| formula | space group | measured | theory | result |
|---|---|---|---|---|
| lutetium cobalt carbide LuCoC<sub>2</sub> | Amm2 | Debye temperature = 444 K (orthorhombic CeNiC2-type, calorimetric, low temperature specific heat) | r2SCAN+D3 | longitudinal sound speed c<sub>l</sub> 5.97 km s⁻¹; transverse sound speed c<sub>T</sub> 3.41 km s⁻¹; Debye temperature 500 K |
| CsSCN | Pnma | Debye temperature = 132 K (from elastic constants, from room-temperature ultrasonic elastic constants) | rVV10 | longitudinal sound speed c<sub>l</sub> 2.87 km s⁻¹; transverse sound speed c<sub>T</sub> 1.36 km s⁻¹; Debye temperature 149 K |
| rock-salt NbC | Fm-3m | Debye temperature = 790 K (calorimetric, T³ term of the low-temperature heat capacity) | r2SCAN+D4 | longitudinal sound speed c<sub>l</sub> 8.83 km s⁻¹; transverse sound speed c<sub>T</sub> 5.29 km s⁻¹; Debye temperature 776 K |
| face-centered cubic Pb | - | longitudinal speed of sound = 1960 m/s (bulk material), transverse speed of sound = 690 m/s (298 K, rolled), Debye temperature = 86 K (bulk metal) | PBE+D3 | longitudinal sound speed c<sub>l</sub> 2.35 km s⁻¹; transverse sound speed c<sub>T</sub> 1.07 km s⁻¹; Debye temperature 113 K |
| EuAuSb | P63/mmc | - | revPBE+D3 | longitudinal sound speed c<sub>l</sub> 3.14 km s⁻¹; transverse sound speed c<sub>T</sub> 1.78 km s⁻¹; Debye temperature 199 K |
| chiral clathrate Ba<sub>6</sub>Ge<sub>25</sub> | - | Debye temperature = 240 K (type-IX clathrate, heat capacity) | revPBE+D3 | longitudinal sound speed c<sub>l</sub> 3.65 km s⁻¹; transverse sound speed c<sub>T</sub> 2.07 km s⁻¹; Debye temperature 236 K |
| galena (PbS) | - | longitudinal speed of sound = 3460 m/s (NaCl type), transverse speed of sound = 2.049 km/s (295 K, Voigt-Reuss-Hill average of measured elastic constants), Debye temperature = 225 K (NaCl type, calorimetric) | OFR2 | longitudinal sound speed c<sub>l</sub> 3.70 km s⁻¹; transverse sound speed c<sub>T</sub> 2.07 km s⁻¹; Debye temperature 223 K |
| lead tantalum selenide PbTaSe<sub>2</sub> | P-6m2 | Debye temperature = 144 K (single crystal, calorimetric, low-temperature heat capacity) | r2SCAN+rVV10 | longitudinal sound speed c<sub>l</sub> 3.26 km s⁻¹; transverse sound speed c<sub>T</sub> 1.56 km s⁻¹; Debye temperature 155 K |
| zinc blende GaSb | - | longitudinal speed of sound = 4.3 km/s | r²SCAN | longitudinal sound speed c<sub>l</sub> 4.24 km s⁻¹ |
| yttrium gold germanide YAuGe | P6<sub>3</sub>mc | Debye temperature = 289 K (calorimetric, T^3 term of the low-temperature specific heat) | MS2 | longitudinal sound speed c<sub>l</sub> 4.24 km s⁻¹; transverse sound speed c<sub>T</sub> 2.35 km s⁻¹; Debye temperature 284 K |
| spinel CuRh<sub>2</sub>S<sub>4</sub> | Fd-3m | - | OFR2 | longitudinal sound speed c<sub>l</sub> 5.48 km s⁻¹; transverse sound speed c<sub>T</sub> 2.51 km s⁻¹; Debye temperature 330 K |
| rock salt KI | - | longitudinal speed of sound = 2.498 km/s (rock salt, single crystal, 300 K, Hill average of single-crystal constants, ultrasonic pulse), transverse speed of sound = 1.382 km/s (rock salt, single crystal, 295 K, Hill average of single-crystal constants, ultrasonic pulse), Debye temperature = 131 K (NaCl structure, 298 K, from elastic constants) | MS2 | longitudinal sound speed c<sub>l</sub> 2.60 km s⁻¹; transverse sound speed c<sub>T</sub> 1.45 km s⁻¹; Debye temperature 130 K |